tetragonal Mn₂Fe₅Co (I4mm), (1 0 0)-oriented surface, film 3.9 angstroms in thickness
functional: GGA-PBEsol
remark: doubtful
E_vac − EF: 4.87 eV

tetragonal W₂Al₅ (P4/mbm), (1 0 0)-oriented surface, film 18.2 angstroms in thickness
functional: GGA-PBEsol
E_vac − EF: 4.58 eV

hexagonal Sr₆RhGa₂ (P6̄2m), (101̄0)-oriented surface, film 22.9 angstroms in thickness
functional: r²SCAN
E_vac − EF: 2.42 eV

tetragonal Hf₃RhCu₂ (P4/mmm), (1 0 1)-oriented surface, film 9.2 angstroms in thickness
functional: r²SCAN
E_vac − EF: 3.88 eV

TiIr, (010)-oriented slab, approximately 8 Å in thickness, {110}-oriented with respect to the parent tetragonal axes
functional: HSE06
E_vac − EF: 4.50 eV

Ca₂PtP, (010)-oriented slab, thickness ≈ 9 Å, indices referred to the ordered cell, Sr substituted for the outermost Ca
functional: optB88-vdW
E_vac − EF: 2.85 eV

monoclinic Ba₅Bi₂O₂ (C2/m), (0 1 0)-oriented surface, film 8.3 angstroms in thickness
functional: GGA-PBEsol
E_vac − EF: 2.37 eV

Sc6IrCo5 (Cmmm), (010) surface, 19.7 Å film
functional: BEEF-vdW
E_vac − EF: 4.09 eV

orthorhombic Ti₂Ta₂Zn (Fmmm), (0 0 1)-oriented surface, film 11.0 angstroms in thickness
functional: r²SCAN
E_vac − EF: 4.98 eV

tetragonal LuFe₄Ge₂ (P4₂/mnm), (1 0 0)-oriented surface, film 10.5 angstroms in thickness
functional: r²SCAN
remark: doubtful
E_vac − EF: 4.54 eV

tetragonal MgZrRh (P4/nmm), (1 0 0)-oriented surface, film 16.2 angstroms in thickness
functional: r²SCAN
E_vac − EF: 3.89 eV

orthorhombic Zr₂ZnC (Cmcm), (0 0 1)-oriented surface, film 4.5 angstroms in thickness
functional: AM05
E_vac − EF: 2.97 eV

monoclinic Sr₂Ag₂Ga (C2/c), (1 0 0)-oriented surface, film 5.0 angstroms in thickness
functional: HSE06
E_vac − EF: 2.43 eV

tetragonal ordered Sr₃In₀.₅Al₀.₅ (I4/mmm), (1 0 0)-oriented surface, film 14.3 angstroms in thickness
functional: LDA
E_vac − EF: 1.81 eV

NiAl (P3m1), (11-20) surface, 4.1 Å film
functional: GGA-PBEsol
E_vac − EF: 4.41 eV
expt.: NiAl (CsCl structure (B2), Pm-3m): work function = 4.81 eV ((110) face, photoemission low-energy cutoff)

tetragonal CaMgCu (P4/nmm), (1 0 0)-oriented surface, film 12.7 angstroms in thickness
functional: HSE06
E_vac − EF: 3.22 eV

monoclinic CoCu₂Al₈ (C2/m), (0 0 1)-oriented surface, film 14.9 angstroms in thickness
functional: vdW-DF-C09
E_vac − EF: 4.08 eV

Cu2MoCl6 (R3), sheet, 1 layer
functional: MS0
E_vac − EF: 5.94 eV

rhombohedral Mg₄RhAu₂Ag (R3̄m), (112̄0)-oriented surface, film 4.5 angstroms in thickness
functional: optPBE-vdW
E_vac − EF: 3.86 eV

orthorhombic MoCS (Cmc2₁), (0 1 0)-oriented surface, film 15.1 angstroms in thickness
functional: r²SCAN
E_vac − EF: 4.85 eV

orthorhombic NbW₆Mo₅ (Immm), (0 0 1)-oriented surface, film 20.1 angstroms in thickness
functional: HSE06
E_vac − EF: 4.73 eV

TaNi₂P₂, (112̄0)-oriented slab, around 15 Å in thickness, indices relative to the ordered structure's axes
functional: GGA-PBEsol
E_vac − EF: 4.83 eV

orthorhombic Ir₂Si (Pnma), (1 0 0)-oriented surface, film 10.5 angstroms in thickness
functional: r2SCAN+SOC
E_vac − EF: 4.94 eV

tetragonal BaMgPt₂Al (I4̄m2), (1 0 0)-oriented surface, film 4.3 angstroms in thickness
functional: r2SCAN+SOC
E_vac − EF: 2.61 eV

monoclinic Pt₂GeSi₂ (P2₁/m), (0 1 0)-oriented surface, film 7.2 angstroms in thickness
functional: r²SCAN
E_vac − EF: 4.73 eV

orthorhombic CaPdIn₂ (Cmcm), (0 0 1)-oriented surface, film 3.9 angstroms in thickness
functional: HSE06
E_vac − EF: 3.47 eV

tetragonal Mn₂AlSi (P4/mmm), (1 1 0)-oriented surface, film 4.1 angstroms in thickness
functional: GGA-PBEsol
E_vac − EF: 4.79 eV

tetragonal YZr₄N₄ (I4/m), (0 0 1)-oriented surface, film 6.8 angstroms in thickness
functional: r²SCAN
E_vac − EF: 2.23 eV

cubic TiNb (Pm3̄m), (1 1 0)-oriented surface, film 4.6 angstroms in thickness
functional: LDA
E_vac − EF: 4.11 eV

HfAu4Ga, (100) film, about 7 Å thick ({110} on the underlying tetragonal axes), with Ag for the outermost Au
functional: HSE06
E_vac − EF: 4.63 eV

Ru₄Ir₄Co, (100)-oriented slab, thickness ≈ 8 Å, indices referred to the ordered cell, Pt substituted for the outermost Ir
functional: GGA-PBEsol
E_vac − EF: 4.86 eV

V2RhPd2 (I4/mmm), (110) surface, 7.6 Å film
functional: GGA-PBEsol
E_vac − EF: 4.70 eV